{"formula": "platinum disulfide (PtS2)", "case": "nanosheet, +1.2% in-plane biaxial strain", "xc": "HSE06@PBE", "calculated band gap [eV]": 2.52}
{"formula": "brannerite-type zinc metavanadate", "experimental value": "band gap 2.09 eV (powder, diffuse reflectance)", "xc": "PBEsol+U", "calculated band gap [eV]": 2.42}